DFT results

Task: estimate the PBE+D3(BJ) result for NbWSe₂S₂ (P3m1).
Answer: enthalpy of formation -0.86 eV atom⁻¹

Q: What does PBEsol give for FeAsS (iron arsenic sulfide) (P2₁/c) (-3% biaxial strain in the (100) plane)?
A: The theoretical minimum direct band gap is 0.985 eV.
As measured, unstrained FeAsS (P21/c) has a band gap of 0.78 eV.

Q: What does r²SCAN+SOC give for In₂BSb₃ (P3̄m1)?
A: The D(E) averaged from about 0.2 eV below to about 0.2 eV above EF is 0.426 states/eV per atom.

Q: What does LDA give for HfZrCN (R3m) (remark: doubtful: it includes the strain energy of another functional's geometry)?
A: The enthalpy of formation is -1.61 eV atom⁻¹.

Task: estimate the GFN1-xTB (tight binding) result for GeSi3 (P-4m2) (remark: without LO-TO splitting).
Answer: ω_max(Γ) 436 cm^-1
As measured, Si0.75Ge0.25 (diamond-type random alloy, Fd-3m) has a highest zone-centre phonon of 502 cm⁻¹ (film, 300 K, Raman scattering).

Q: What does GW (G₀W₀@PBE) give for SnGeO₄ (I4̄m2)?
A: The theoretical minimum direct band gap is 3.113 eV.

Q: What does PW91 give for NbRu₂Mn (Fm3̄m)?
A: The D(E) averaged from about 0.2 eV below to about 0.2 eV above EF is 0.742 states/eV per atom, the mean magnitude of the group velocity on the Fermi surface is 3.416 10⁵ m/s, the spin polarization near EF is 66.72 % and the largest local spin magnetic moment μ_spin is 3.381 μB.

Q: What does rSCAN give for LiSi₂ (P3̄m1)?
A: The D(E) averaged from about 0.2 eV below to about 0.2 eV above EF is 0.373 states/eV per atom and the mean magnitude of the group velocity on the Fermi surface is 5.674 10⁵ m/s.